DFT results

Task: estimate the LDA result for N substituting for O (site 8 of 8) in Hf3ZrO8 (P1) (1 in 16).
Answer: theoretical maximum gap around the Fermi energy 2.755 eV and theoretical electronic gap between occupied and empty levels 0.612 eV

Task: estimate the GGA-PBE result for YNbO<sub>4</sub> (P2<sub>1</sub>).
Answer: theoretical maximum gap around the Fermi energy 2.703 eV and theoretical electronic gap between occupied and empty levels 2.703 eV
Experiment gives YNbO4 (monoclinic fergusonite, C2/c) a band gap of 4.56 eV (powder, 300 K, diffuse reflectance).

Q: What does PBE0 give for SiGe (P3m1)?
A: The theoretical maximum gap around the Fermi energy is 1.843 eV and the theoretical electronic gap between occupied and empty levels is 1.843 eV.
When Si0.5Ge0.5 (alloy, amorphous) is measured, the optical gap is 1.45 eV (film, hydrogenated a-Si,Ge:H, about 50 at.% Ge, glow discharge, Tauc plot).

Q: What does RPBE give for AgCuS (Pnma)?
A: The theoretical maximum gap around the Fermi energy is 0.563 eV and the theoretical electronic gap between occupied and empty levels is 0.563 eV.
In experiments on AgCuS (room-temperature orthorhombic (beta), Cmc21), the band gap is 1.25 eV (powder, 300 K, diffuse reflectance).

Q: What does HSE06@PBE give for HfGe<sub>3</sub>O<sub>8</sub> (Cmmm)?
A: The theoretical maximum gap around the Fermi energy is 3.746 eV and the theoretical electronic gap between occupied and empty levels is 3.746 eV.

Task: estimate the r²SCAN result for YSc4N5 (C2/m).
Answer: theoretical maximum gap around the Fermi energy 0.406 eV and theoretical electronic gap between occupied and empty levels 0.406 eV

Q: What does r²SCAN+D4 give for Al3GaP4 (P-43m)?
A: The theoretical maximum gap around the Fermi energy is 1.932 eV and the theoretical electronic gap between occupied and empty levels is 1.932 eV.

Task: estimate the HSE06@PBE result for CsRbTeSe<sub>4</sub> (Cm).
Answer: theoretical maximum gap around the Fermi energy 1.691 eV and theoretical electronic gap between occupied and empty levels 1.691 eV